Calculated properties

formula & space group & functional & remark & result & experimental value \\
\hline
Al3Hf5 & P63/mcm & r2SCAN+rVV10 & the magnetic order is undecided & site magnetic moment (max.) 0.11 μ_B; μ_0M_s 0.04 T; absolute spin polarisation at the Fermi level 3 %; energy change from FM to the most stable non-FM ordering 3 meV per magnetic atom & - \\
DyMoO6Sr2 & P21/c & HSE06 & 4f moments left out; the magnetic order is undecided & site magnetic moment (max.) 0.51 μ_B; μ_0M_s 0.08 T; energy change from FM to the most stable non-FM ordering 0.0 meV per magnetic atom & - \\
N3Ti4 & R-3m & r2SCAN & the magnetic order is undecided & site magnetic moment (max.) 0.23 μ_B; μ_0M_s 0.12 T; absolute spin polarisation at the Fermi level 29 %; energy change from FM to the most stable non-FM ordering -1 meV per magnetic atom & - \\
Pt3Ru(SO4)4 & P-1 & r2SCAN & the magnetic order is undecided & site magnetic moment (max.) 1.28 μ_B; μ_0M_s 0.07 T & - \\
Br32Ga8Ge3Pd & C2/m & HSE06+D3 & the magnetic order is undecided & site magnetic moment (max.) 1.20 μ_B; μ_0M_s 0.02 T & - \\
C8MgSc15 & P3m1 & r2SCAN & - & site magnetic moment (max.) 0.11 μ_B; μ_0M_s 0.03 T; absolute spin polarisation at the Fermi level 33 % & - \\
F48InMo8Y7 & R-3 & r2SCAN+U & the magnetic order is undecided & site magnetic moment (max.) 1.76 μ_B; μ_0M_s 0.00 T; energy change from FM to the most stable non-FM ordering 0.0 meV per magnetic atom & - \\
perovskite NdCu3Mn4O12 & Im-3 & r2SCAN & 4f moments left out; the magnetic order is undecided & site magnetic moment (max.) 2.72 μ_B; μ_0M_s 0.61 T; absolute spin polarisation at the Fermi level 100 % & - \\
O'3-NaNiO2 & C2/m & r2SCAN+U & - & site magnetic moment (max.) 0.99 μ_B; μ_0M_s 0.00 T; energy change from FM to the most stable non-FM ordering -4 meV per magnetic atom & ordered moment = 1 μB (monoclinic Jahn-Teller distorted layered structure, powder, for Ni, neutron diffraction) \\
Rh5Ti2V & Pbam & r2SCAN & the magnetic order is undecided & site magnetic moment (max.) 0.10 μ_B; μ_0M_s 0.01 T; absolute spin polarisation at the Fermi level 9 %; energy change from FM to the most stable non-FM ordering 0.0 meV per magnetic atom & - \\
MnSeO3 (manganese(II) selenite) & Pnma & r2SCAN & - & site magnetic moment (max.) 4.21 μ_B; μ_0M_s 0.00 T; energy change from FM to the most stable non-FM ordering -26 meV per magnetic atom & ordered moment = 4.64 μB (perovskite, for Mn, 2.6 K, neutron powder diffraction) \\
Li2Mn(CO3)2 & Fdd2 & HSE06 & - & site magnetic moment (max.) 4.24 μ_B; μ_0M_s 0.00 T; energy change from FM to the most stable non-FM ordering -2 meV per magnetic atom & - \\